At the rVV10 level, C6H8B2O4 in P-1 (+1.2% biaxial strain in the (010) plane) shows a volume of 8.9 Å³/atom. Experiment gives unstrained C6H8B2O4 (P-1) a volume of 9.30 Å³/atom (293 K, diffraction).
According to r2SCAN, Hg3Sn3Se4Te2 in C2/m, No. 12 has a formation energy of -0.21 eV/atom.
According to BLYP, TaPtCoZn in F-43m, No. 216 (remark: not the ground state) has a density of states within about 0.2 eV of the Fermi level of 0.837 states/eV per atom, a mean Fermi velocity of 2.566 10⁵ m/s, a spin polarisation near the Fermi level of -18.20 % and a largest spin moment on one atom of 1.138 μB.
According to MS-PBEl, Ti3WAlCo in Amm2, No. 38 has a net magnetic moment of 0.12 μB/atom.
At the PBEsol level, BaBi2Ga2O7 in R32, No. 155 (at the lattice parameters of BaBi2Al2O7) shows a mean electron effective mass of 0.86 m_e.
At the PBEsol+SOC level, Fe4PdPtB4 in P4/m, No. 83 (AFM, alternating (001) planes) shows a density of states within about 0.4 eV of the Fermi level of 0.881 states/eV per atom, a largest spin moment on one atom of 1.853 μB, a largest orbital moment on one atom, in size of 0.014 μB and an energy relative to the ferromagnetic start of 55.13 meV per Fe atom.
According to SevenNet-l3i5 (machine-learned potential), ZnWO4 in I41/a, No. 88 has a volume of 11.9 Å³/atom. Experiment gives ZnWO4 (P2/c) a volume of 11.07 Å³/atom (293 K, diffraction).
At the HSE06 level, LiCo2Si in Fm-3m, No. 225 (remark: doubtful: it includes the strain energy of another functional's geometry) shows a formation energy of -0.20 eV/atom.
At the PBEsol level, Ag2AlGaO4 in P2/m, No. 10 (at the lattice parameters of Ag2ScAlO4) shows a computed band gap of 0.98 eV.
According to PBEsol, TaCoCu4 in F-43m, No. 216 has a formation energy of 0.07 eV/atom.
At the r2SCAN level, RbRhSe2 in R-3m, No. 166 shows a mean electron effective mass of 0.32 m_e.
According to r2SCAN, TiMo4Al in C2/m, No. 12 (uniaxial strain ε = -0.75% along [001]) has a volume of 15.6 Å³/atom.
At the HSE06 level, MgSc2O4 in Cmce shows a density of 3.676 g/cm³, a mean distance to the nearest neighbour of 1.980 Å, a lattice constant a of 5.500 Å, a lattice constant b of 11.06 Å, a lattice constant c of 5.292 Å and a mean distance from the Sc site to its 4 nearest neighbours of 2.028 Å.
At the PBEsol level, MgSc5Ni3Au3 in Imm2, No. 44 shows a density of states within about 0.4 eV of the Fermi level of 0.642 states/eV per atom.
According to MACE-MPA-0+D3(BJ) (machine-learned potential), zinc-blende CdSe in F-43m has a volume of 28.9 Å³/atom. In experiments on CdSe (P63mc), the volume is 28.05 Å³/atom (diffraction).
According to MACE-MPA-0 (machine-learned potential), TaZnTl2 in P4/mmm, No. 123 has a volume of 19.9 Å³/atom.